LAK run on NiAs-type PtSn (space group P63/mmc), at 2 GPa finished: density of states within about 0.2 eV of the Fermi level = 0.346 states/eV per atom, mean Fermi velocity = 10.24 10⁵ m/s
DFT-PBEsol run on hexagonal Ag2O finished: density of states within about 0.2 eV of the Fermi level = 0.626 states/eV per atom, mean Fermi velocity = 3.874 10⁵ m/s, Drude plasma energy (mean over directions) = 4.838 eV, Drude plasma energy (in the basal plane) = 4.793 eV, Drude plasma energy (along c) = 4.925 eV, resistivity times mean free path, ρλ (mean over directions) = 10.12 10⁻¹⁶ Ω m²
rSCAN run on Ga2PSb (space group P3m1), cell parameters taken from In2PSb finished: density of states within about 0.2 eV of the Fermi level = 0.068 states/eV per atom
DFT-PBE run on Lu (space group P63/mmc) (remark: doubtful) finished: density of states within about 0.2 eV of the Fermi level = 1.734 states/eV per atom
RPBE run on TaRhCo2 (space group P4/mmm) finished: density of states within about 0.2 eV of the Fermi level = 0.941 states/eV per atom, mean Fermi velocity = 2.839 10⁵ m/s
DFT-PBE run on infinite-layer CaCuO2, biaxial ε∥ = +1%, (100) plane finished: density of states within about 0.2 eV of the Fermi level = 0.176 states/eV per atom, mean Fermi velocity = 6.681 10⁵ m/s, energy relative to the unstrained cell = 1.634 meV/atom, mean in-plane stress, positive in tension = 2.035 GPa
DFT-r2SCAN run on B32 NaIn, biaxial ε∥ = -1.2%, (001) plane finished: density of states within about 0.2 eV of the Fermi level = 0.153 states/eV per atom, mean Fermi velocity = 7.047 10⁵ m/s, energy relative to the unstrained cell = 0.924 meV/atom, mean in-plane stress, positive in tension = -0.510 GPa
LAK run on CdAg (space group Pm-3m) finished: density of states within about 0.2 eV of the Fermi level = 0.266 states/eV per atom, mean Fermi velocity = 14.69 10⁵ m/s, shear modulus (Hill average) = 16.50 GPa, Young's modulus (Hill average) = 45.37 GPa, elastic constant C11 = 64.73 GPa, elastic constant C12 = 58.08 GPa
WC run on TiW2 (space group I4/mmm) finished: density of states within about 0.2 eV of the Fermi level = 0.934 states/eV per atom, mean Fermi velocity = 4.470 10⁵ m/s
DFT-PBEsol run on Mo3Ag (space group Pm-3m) finished: density of states within about 0.2 eV of the Fermi level = 0.603 states/eV per atom, mean Fermi velocity = 6.351 10⁵ m/s, shear modulus (Hill average) = 97.29 GPa, Young's modulus (Hill average) = 257.6 GPa, elastic constant C11 = 303.8 GPa, elastic constant C12 = 214.4 GPa
DFT-PBEsol run on β-CoAl finished: density of states within about 0.2 eV of the Fermi level = 0.401 states/eV per atom, mean Fermi velocity = 2.924 10⁵ m/s, shear modulus (Hill average) = 119.4 GPa, Young's modulus (Hill average) = 297.5 GPa, elastic constant C11 = 303.6 GPa, elastic constant C12 = 140.7 GPa [experiment: Young's modulus = 294 GPa (B2)]
DFT-r2SCAN run on SrNi2As2 (space group I4/mmm) (remark: doubtful: it relaxed to a cell whose proportions differ from the given one's by over 8%) finished: density of states within about 0.2 eV of the Fermi level = 0.620 states/eV per atom
DFT (LDA) run on fcc Ca (space group Fm-3m), -3% biaxial strain in the (001) plane finished: density of states within about 0.2 eV of the Fermi level = 1.285 states/eV per atom, mean Fermi velocity = 3.335 10⁵ m/s, Drude plasma energy (mean over directions) = 3.475 eV, Drude plasma energy (in the basal plane) = 3.520 eV, Drude plasma energy (along c) = 3.383 eV, resistivity times mean free path, ρλ (mean over directions) = 13.25 10⁻¹⁶ Ω m²
DFT-r2SCAN run on Mo (space group Im-3m), +2.25% shear strain between [110] and [001] finished: density of states within about 0.2 eV of the Fermi level = 0.568 states/eV per atom, mean Fermi velocity = 8.322 10⁵ m/s, Drude plasma energy (mean over directions) = 8.710 eV, resistivity times mean free path, ρλ (mean over directions) = 6.172 10⁻¹⁶ Ω m², energy relative to the unstrained cell = 2.704 meV/atom, shear stress = 2.571 GPa [experiment: Mo (Im-3m): product of resistivity and mean free path = 6.2 10⁻¹⁶ Ω m² (film, 295 K, by Fuchs' model, Fuchs-Sondheimer fit of resistivity against thickness); unstrained Mo (Im-3m): plasma energy = 7.46 eV (Drude fit by eye to infrared optical constants)]
WC+SOC run on φ-AgIn2 (space group I4/mcm), P = 2 GPa finished: density of states within about 0.2 eV of the Fermi level = 0.381 states/eV per atom
WC run on ZrMoN2 (space group P-6m2) finished: density of states within about 0.2 eV of the Fermi level = 0.527 states/eV per atom, mean Fermi velocity = 2.638 10⁵ m/s